Within DFT-r2SCAN, tetragonal EuMnO₂ in P4/mmm is found to have a theoretical density of 7.54 g cm⁻³, a decomposition energy (negative if stable) of 13 meV/atom, an atomization energy per atom of 5.30 eV per atom and a total density of states (TDOS) at EF of 1.06 per eV per atom.
Rb2NaVO4 in Cmc21 was studied in DFT-HSE06, where its computed Eg^dir equals 5.44 eV.
tetragonal Au₄Al in P4/mnc was studied in DFT-r2SCAN, where its volume equals 19 Å³/atom. When Au4Al (P213) is measured, the volume is 16.59 Å³/atom (diffraction).
Ba3Lu4O9 in R32 was studied in DFT-HSE06, where its heat of formation equals -3.3 eV per atom.